With DFT-PBEsol, we obtain for Ca2N2F (C2/c) (using the Ba2N2F cell parameters) a computed band gap of 0.0 eV.
With AM05, we obtain for HfTaW2Si2 (Fmm2) a cell volume per atom of 15 A^3/atom.
Calculations on Li2Mg2InGaO6 (C2) with DFT-PBEsol yield a hole effective mass mh* harmonically averaged over directions of 1.199 m_e, a Hill-averaged shear modulus GH of 93.01 GPa, a Hill-averaged Young's modulus of 228.0 GPa, a max. Γ phonon freq. (computed cell) of 591.9 cm⁻¹, an E_mix (ref. LiMgInO3 and LiMgGaO3, both Imm2) of 8.677 meV atom⁻¹ and a VRH Poisson's ratio of 0.226.
With rVV10, we obtain for CaBi2O4 (R-3m) (using the SrBi2O4 cell parameters) (remark: without LO-TO splitting) a highest-frequency Γ mode without LO–TO splitting of 632 cm⁻¹.
With SevenNet-0 (machine-learned potential), we obtain for LuAgOS (Cmme) an incompressibility of 93 GPa.
With DFT-HSE06, we obtain for Pd8SiGe3 (I4mm) a computed band gap of 0.0 eV.
Calculations on IrTeBr (P3m1) with rMGGAC yield a hole effective mass mh* harmonically averaged over directions of 1.026 m_e.
Calculations on LaThN2I (P21/m) (at 2 GPa) with DFT-HSE06 yield a computed band gap of 2.9 eV.
Calculations on Pd4Ag3 (I4/mmm) with PET-OMat-S (machine-learned potential) (remark: without LO-TO splitting) yield a highest-frequency Γ mode without LO–TO splitting of 189 cm⁻¹.
With rMS-RPBEl, we obtain for NbW4Mo (P3m1) (remark: doubtful) an electronic density of states near the Fermi level (within about 0.2 eV) of 0.371 states/eV per atom.
Calculations on ε-titanium monoxide with DFT-r2SCAN yield a cell length a of 4.980 Å, a c-axis length of 2.865 Å, a theoretical density of 5.169 g cm⁻³, an avg. NN distance rNN of 2.008 Å and an avg. distance from Ti to its 3 NNs of 2.052 Å. Experimentally, TiO (P-62m) has a = 4.994, c = 2.877 Å (single crystal, X-ray diffraction). Experimentally, TiO (cubic, Fm-3m) has a density of 4.93 g/cm³.
With PET-OMAD-S (machine-learned potential), we obtain for Ba2MgAl2As4 (C2/m) an E_f of -0.8 eV/atom.
With vdW-DF-cx, we obtain for RhSn2 (Fm-3m) a lowest optical phonon frequency at Γ (imaginary shown as negative) of 144.5 cm⁻¹.
Calculations on Si3GeTe4I4 (P1) (-0.75% biaxial strain in the (010) plane) with r²SCAN+D3(BJ) yield a lowest optical phonon frequency at Γ (imaginary shown as negative) of 28.88 cm⁻¹.
Calculations on SrPd2Au (R-3m) with DFT-r2SCAN yield an electronic density of states near the Fermi level (within about 0.2 eV) of 0.341 states/eV per atom, a mean magnitude of the group velocity on the Fermi surface of 8.457 10⁵ m/s, a directionally averaged bare plasma frequency of 5.565 eV, a free-carrier plasma energy in the ab plane of 6.430 eV, a Drude plasma energy ħω_p along the c axis of 3.198 eV and a direction-averaged resistivity scaling figure of merit (ρ0λ) of 14.92 10⁻¹⁶ Ω m².
With DFT-PBEsol, we obtain for Mg2Zn3SeTe4 (R3m) a cell volume per atom of 29 A^3/atom.
With DFT-PBEsol, we obtain for Rb2Ra2S3 (C2/m) a Hill-averaged shear modulus GH of 8.65 GPa, a Hill-averaged Young's modulus of 22.75 GPa, a max. Γ phonon freq. (computed cell) of 208.1 cm⁻¹, a VRH Poisson's ratio of 0.316, a longitudinal wave speed cL in a polycrystal of 2.806 km s⁻¹ and a polycrystalline transverse sound velocity of 1.456 km s⁻¹.
With DFT (LDA), we obtain for MgScIrNi (F-43m) an E_f of -0.6 eV/atom.
Calculations on titanium diselenide (Fd-3m) with DFT-r2SCAN (remark: without LO-TO splitting) yield a highest-frequency Γ mode without LO–TO splitting of 310 cm⁻¹.
Calculations on Be4SiC3N8 (C2) with DFT-r2SCAN yield an εs of 8.
Calculations on KPbSb (P6_3mc) with DFT (LDA) yield a computed minimum vertical band gap of 0.645 eV.
Calculations on BaAgSn (P4/nmm) with DFT-PBEsol yield an electronic density of states near the Fermi level (within about 0.2 eV) of 0.700 states/eV per atom, a Hill-averaged shear modulus GH of 17.80 GPa, a Hill-averaged Young's modulus of 46.04 GPa, an elastic stiffness coefficient c11 of 74.51 GPa, an elastic stiffness coefficient c12 of 17.99 GPa and an elastic stiffness coefficient c13 of 23.34 GPa.
Calculations on W3MoS4Te4 (P3m1) (biaxially strained by -1% in the (0001) plane) with rVV10 yield a cell volume per atom of 22 A^3/atom.
Calculations on TiCuB (Cmcm) (biaxially strained by -2.25% in the (001) plane) with DFT-PBEsol yield an electronic density of states near the Fermi level (within about 0.2 eV) of 0.338 states/eV per atom, an E_strain of 13.68 meV atom⁻¹ and an average in-plane stress (tensile positive) of -9.482 GPa.